First-principles data

Within SevenNet-0 (machine-learned potential), Na4IrO4 (0 0 1) (space group No. 87) (d_slab = 7.1 Å) is found to have a surface energy γ of 0.4 J m⁻².
Within PBE, a thin film exposing the (001) face of titanium monosilicide (~10 Å thick, outermost Si replaced by Sn) is found to have a workfunction of 3.9 eV.
indium antimonide (1 1 0) (d_slab = 13.9 Å) was studied in HSE06, where its electron affinity χ equals 3.7 eV. When the (110) surface of InSb (F-43m) is measured, the electron affinity is 4.59 eV (single crystal, (110) face, photoelectric threshold minus gap).
Within PET-OMat-S (machine-learned potential), In2GaN3 (space group No. 36) is found to have a mean atomic volume of 14 Å³/atom.
ordered Cd0.5Zn0.5 (11-20) (space group No. 187) (d_slab = 8.7 Å) was studied in PW91 (remark: doubtful: it includes the strain energy of another functional's geometry), where its surface energy γ equals 0.4 J m⁻².
Within PBEsol, a neutral Si interstitial in Hf2IrPtSi2 (space group Pmc21) (24-atom cell, from the pure elements) is found to have an energy of formation of 4.1 eV.
Within r2SCAN, niobium iron antimonide half-Heusler (1 1 0) (d_slab = 12.6 Å) (remark: doubtful) is found to have a workfunction of 4.1 eV.
Within PBEsol, a neutral strontium vacancy defect (site 2 of 2) in Sr3CuFe2O6 (space group No. 123) (supercell of 48 atoms) (remark: doubtful) is found to have a total magnetization of the cell of 25.53 Bohr magnetons.
The (010) surface of MnCoSi (space group Pnma) (7.1 Å film) was studied in r2SCAN (remark: doubtful: it includes the strain energy of another functional's geometry), where its surface energy γ equals 2.2 J m⁻².
Within PBE, Cs2HF (11-20) (space group No. 166) (d_slab = 8.6 Å) is found to have a calculated VBM–CBM gap of 2.3 eV.
The (100) surface of VMnC (space group I-4m2) (5.9 Å film) was studied in PW91 (remark: doubtful), where its workfunction equals 4.3 eV.
ordered Sc0.8In0.2N (1 1 0) (space group No. 139) (d_slab = 6.8 Å) was studied in WC, where its electron affinity χ equals 2.7 eV.
HfSi5N8 (space group No. 82) was studied in PBEsol, where its lattice constant a equals 6.673 Å and its unit-cell edge length c equals 6.585 Å.
Within PBEsol, the (111) surface of ThTl3 (space group Pm-3m) (8.2 Å film) is found to have an electronic density of states near the Fermi level (within about 0.2 eV) of 0.897 states/eV per atom.
Within PBE, Zr2As3Se (space group No. 99) is found to have an electronic density of states near the Fermi level (within about 0.4 eV) of 0.251 states/eV per atom.
A neutral aluminum-on-sodium antisite defect in NaAlTe2 (space group No. 38) (supercell of 36 atoms) was studied in PBE+D3(BJ), where its electronic density of states near the Fermi level (within about 0.4 eV) equals 0.291 states/eV per atom.
A two-dimensional structure of 6R-tantalum disulfide (number of layers: 2) was studied in r2SCAN (remark: doubtful), where its workfunction equals 6.0 eV. In experiments on TaS2 (P63/mmc), the work function is 5.6 eV.
Within WC, the (10-10) surface of 4H-SiC (space group P63mc) (10.7 Å film, hydrogen-capped) is found to have an ionization energy of 5.0 eV.
Within MACE-MPA-0 (machine-learned potential), aluminum antimonide is found to have a longitudinal acoustic velocity (polycrystalline average) of 4.590 km s⁻¹, a polycrystalline transverse sound velocity of 2.461 km s⁻¹ and a θD from elastic constants of 263.6 K. In experiments on it, the longitudinal speed of sound is 4.91 km/s, the transverse speed of sound is 2.84 km/s and the Debye temperature is 292 K.
Within PBE, ordered W0.5Mo0.5Si2 (1 0 0) (space group No. 12) (d_slab = 7.8 Å) (remark: doubtful: it includes the strain energy of another functional's geometry) is found to have a surface energy γ of 2.5 J m⁻².
A neutral Si vacancy (next to 6 Co, 1 Ir and 6 Si) in IrCo3Si4 (space group R3) (32-atom cell, from the pure elements) was studied in PET-OMat-S (machine-learned potential), where its energy of formation equals 1.7 eV.
Within PET-OMat-S (machine-learned potential), ordered Ga0.8Al0.2P0.8As0.2 (space group No. 44) (remark: without LO-TO splitting) is found to have a maximum zone-center phonon frequency (no LO-TO splitting) of 426 cm^-1.
Within r2SCAN+rVV10, phosphorus on the selenium site (site 4 of 4) in WHf3Se8 (space group No. 25) (substituted fraction x = 1/16) is found to have a lattice constant a of 3.566 Å, a unit cell dimension b of 12.69 Å, a unit-cell edge length c of 6.245 Å, a ⟨d⟩ from the doped site to its 3 NNs of 2.523 Å and a relative change in mean atomic volume of -1.534 %.
Within PBE, ordered Zr0.5Ti0.5Si (space group No. 11) (remark: doubtful: it includes the strain energy of another functional's geometry) is found to have an E_f of -0.8 eV atom⁻¹.
A thin film exposing the (100) face of tantalum trialuminide (thickness ≈ 8 Å) was studied in PW91, where its electronic density of states near the Fermi level (within about 0.2 eV) equals 0.528 states/eV per atom.
Cu12AlZnBi2 (space group P-6m2) was studied in vdW-DF-cx, where its electronic density of states near the Fermi level (within about 0.4 eV) equals 0.306 states/eV per atom.
Cs2SnI3Cl3 (space group No. 42) was studied in PBE, where its mean Cl NN distance equals 2.501 Å.
Within PBE+D3(BJ), gold on the nickel site in CdI2-type nickel dioxide (-0.5% biaxial strain in the (0001) plane, 1/9 doping) is found to have a lattice constant a of 2.804 Å, a unit-cell edge length c of 4.420 Å, a ⟨d⟩ from the doped site to its 6 NNs of 2.005 Å and a relative change in mean atomic volume of 0.278 %.
A neutral hydrogen interstitial in Sc2PbSnO6 (space group No. 146) (vs. pure elements, 30 atoms/cell) was studied in MACE-MPA-0 (machine-learned potential), where its energy of formation equals 0.1 eV.
MgZnPI (11-20) (space group No. 156) (d_slab = 8.5 Å) was studied in PBE, where its ionization energy equals 5.6 eV.
Within PET-OMat-S+D3(BJ) (machine-learned potential), ordered In0.8Al0.2As (1 0 0) (space group No. 119) (d_slab = 8.5 Å) is found to have a surface energy γ of 0.7 J m⁻².
Within RPBE, 3C-aluminum nitride (1 1 0) (d_slab = 9.3 Å) is found to have an ionization energy of 5.5 eV. When AlN (P63mc) is measured, the ionisation energy is 9.5 eV (air-exposed epitaxial film, unchanged after sputter and anneal, synchrotron ARUPS).